Simulation summary

## monoclinic CdO2Rb2 in P21/c, no. 14, pH: 7
a Pourbaix diagram (r2SCAN, with tabulated energies of ions and oxides) results
ΔG_pbx (pH 7, 1.23 V): 1.03 eV per atom
proportion of atoms other than O and H forming aqueous or gaseous species at 1.23 V and pH 7: 100 %
volume of oxygen-bearing solid decomposition products relative to the original volume at 1.23 V and pH 7: 0.0

## monoclinic Ca2Ga2LaO8Y in P21/m, no. 11, pH: 7
a Pourbaix diagram (r2SCAN, with tabulated energies of ions and oxides) results
ΔG_pbx (pH 7, 1.23 V): 0.26 eV per atom
proportion of atoms other than O and H forming aqueous or gaseous species at 1.23 V and pH 7: 67 %
volume of oxygen-bearing solid decomposition products relative to the original volume at 1.23 V and pH 7: 0.3

## monoclinic Bi2C2KNa2O13RbSi2 in P2, no. 3, pH: 7
a Pourbaix diagram (r2SCAN+rVV10, with tabulated energies of ions and oxides) results
ΔG_pbx (pH 7, 1.23 V): 0.16 eV per atom
proportion of atoms other than O and H forming aqueous or gaseous species at 1.23 V and pH 7: 70 %
volume of oxygen-bearing solid decomposition products relative to the original volume at 1.23 V and pH 7: 0.3

## K7NaSn8O12 in R3, pH: 7
a Pourbaix diagram (r2SCAN, with tabulated energies of ions and oxides) results
ΔG_pbx (pH 7, 1.23 V): 1.17 eV per atom
proportion of atoms other than O and H forming aqueous or gaseous species at 1.23 V and pH 7: 50 %
volume of oxygen-bearing solid decomposition products relative to the original volume at 1.23 V and pH 7: 0.5

## monoclinic Al4Ga2O9 in C2/c, no. 15, pH: 7
a Pourbaix diagram (r2SCAN, with tabulated energies of ions and oxides) results
ΔG_pbx (pH 7, 1.23 V): 0.03 eV per atom
proportion of atoms other than O and H forming aqueous or gaseous species at 1.23 V and pH 7: 0.00 %
volume of oxygen-bearing solid decomposition products relative to the original volume at 1.23 V and pH 7: 1.8

## hexagonal BGe3Nb5 in P63/mcm, no. 193, pH: 7
a Pourbaix diagram (r2SCAN, with tabulated energies of ions and oxides) results
ΔG_pbx (pH 7, 1.23 V): 7.02 eV per atom
proportion of atoms other than O and H forming aqueous or gaseous species at 1.23 V and pH 7: 44 %
volume of oxygen-bearing solid decomposition products relative to the original volume at 1.23 V and pH 7: 1.5

## monoclinic Ba5O9Sn2 in C2/m, no. 12, pH: 7
a Pourbaix diagram (r2SCAN, with tabulated energies of ions and oxides) results
ΔG_pbx (pH 7, 1.23 V): 0.57 eV per atom
proportion of atoms other than O and H forming aqueous or gaseous species at 1.23 V and pH 7: 71 %
volume of oxygen-bearing solid decomposition products relative to the original volume at 1.23 V and pH 7: 0.3

## hexagonal NbSe2 in P-62c, no. 190, pH: 7
a Pourbaix diagram (r2SCAN+rVV10, with tabulated energies of ions and oxides) results
ΔG_pbx (pH 7, 1.23 V): 4.43 eV per atom
proportion of atoms other than O and H forming aqueous or gaseous species at 1.23 V and pH 7: 67 %
volume of oxygen-bearing solid decomposition products relative to the original volume at 1.23 V and pH 7: 0.6

## orthorhombic C2NTaTcW in Amm2, no. 38, pH: 7
a Pourbaix diagram (r2SCAN, with tabulated energies of ions and oxides) results
ΔG_pbx (pH 7, 1.23 V): 5.26 eV per atom
proportion of atoms other than O and H forming aqueous or gaseous species at 1.23 V and pH 7: 82 %
volume of oxygen-bearing solid decomposition products relative to the original volume at 1.23 V and pH 7: 0.9

## Mg2ZnTe3O12 in C2/m, pH: 7
a Pourbaix diagram (r2SCAN, with tabulated energies of ions and oxides) results
ΔG_pbx (pH 7, 1.23 V): 0.09 eV per atom
proportion of atoms other than O and H forming aqueous or gaseous species at 1.23 V and pH 7: 78 %
volume of oxygen-bearing solid decomposition products relative to the original volume at 1.23 V and pH 7: 0.2

## monoclinic Ir16LiO48Sr7 in Cm, no. 8, pH: 7
a Pourbaix diagram (r2SCAN, with tabulated energies of ions and oxides) results
ΔG_pbx (pH 7, 1.23 V): 0.15 eV per atom
proportion of atoms other than O and H forming aqueous or gaseous species at 1.23 V and pH 7: 33 %
volume of oxygen-bearing solid decomposition products relative to the original volume at 1.23 V and pH 7: 0.5

## TaS2 in P-6c2, pH: 7
a Pourbaix diagram (r2SCAN+rVV10, with tabulated energies of ions and oxides) results
ΔG_pbx (pH 7, 1.23 V): 6.39 eV per atom
proportion of atoms other than O and H forming aqueous or gaseous species at 1.23 V and pH 7: 67 %
volume of oxygen-bearing solid decomposition products relative to the original volume at 1.23 V and pH 7: 0.7

## alpha-SSn, pH: 7
a Pourbaix diagram (r2SCAN+rVV10, with tabulated energies of ions and oxides) results
ΔG_pbx (pH 7, 1.23 V): 5.39 eV per atom
proportion of atoms other than O and H forming aqueous or gaseous species at 1.23 V and pH 7: 50 %
volume of oxygen-bearing solid decomposition products relative to the original volume at 1.23 V and pH 7: 0.7

## trigonal CN13Si8SrY3 in P3, no. 143, pH: 7
a Pourbaix diagram (r2SCAN, with tabulated energies of ions and oxides) results
ΔG_pbx (pH 7, 1.23 V): 3.50 eV per atom
proportion of atoms other than O and H forming aqueous or gaseous species at 1.23 V and pH 7: 88 %
volume of oxygen-bearing solid decomposition products relative to the original volume at 1.23 V and pH 7: 0.5

## orthorhombic B30Ca5Si4 in Pmma, no. 51, pH: 7
a Pourbaix diagram (r2SCAN, with tabulated energies of ions and oxides) results
ΔG_pbx (pH 7, 1.23 V): 6.68 eV per atom
proportion of atoms other than O and H forming aqueous or gaseous species at 1.23 V and pH 7: 100 %
volume of oxygen-bearing solid decomposition products relative to the original volume at 1.23 V and pH 7: 0.0

## tetragonal AlCu17P9 in I-4m2, no. 119, pH: 7
a Pourbaix diagram (r2SCAN, with tabulated energies of ions and oxides) results
ΔG_pbx (pH 7, 1.23 V): 3.93 eV per atom
proportion of atoms other than O and H forming aqueous or gaseous species at 1.23 V and pH 7: 31 %
volume of oxygen-bearing solid decomposition products relative to the original volume at 1.23 V and pH 7: 1.2